First-principles data

- fct iron platinum: DFT (PBEsol) net moment 1.64 μB per atom [experiment: net moment = 1.7 μB/atom]
- Zr2SeS (space group Imm2): DFT (r2SCAN) density 6.403 g/cm³, mean distance to the nearest neighbour 2.684 Å, lattice constant a 3.517 Å, lattice constant b 7.102 Å, lattice constant c 6.094 Å, mean distance from the Zr site to its 6 nearest neighbours 2.698 Å
- ordered W0.5Mo0.5N (space group P6_3/mmc): PET-MAD-S 1.6 (machine-learned potential) lowest optical phonon at the zone centre (negative if imaginary) 89.35 cm⁻¹
- ordered W0.5Mo0.5Se2 (space group P-6m2), +2% isotropic strain within the (0001) plane: GFN1-xTB (tight binding) (remark: doubtful: it relaxed to a cell whose proportions differ from the given one's by over 8%) mean electron mass 0.94 electron masses
- NbCr3Rh2C (space group I-42d): DFT (PBE) volume 13.3 Å³ per atom
- TaW4 (space group R-3m): DFT (PBE) density 18.50 g/cm³, mean distance to the nearest neighbour 2.759 Å, lattice constant a 4.530 Å, lattice constant c 13.88 Å, mean distance from the Ta site to its 8 nearest neighbours 2.785 Å
- TiVO4 (space group Cmmm), +1.5% isotropic strain within the (100) plane: DFT (PBE) longest distance from O to its first shell of neighbours 2.060 Å, strain normal to the (100) plane -0.534 %
- trogtalite (cobalt diselenide), -1% axial strain in the [111] direction: DFT (PBE) density of states within about 0.4 eV of the Fermi level 0.717 states/eV per atom, energy relative to the unstrained cell 0.761 meV/atom, uniaxial stress, positive in tension -1.512 GPa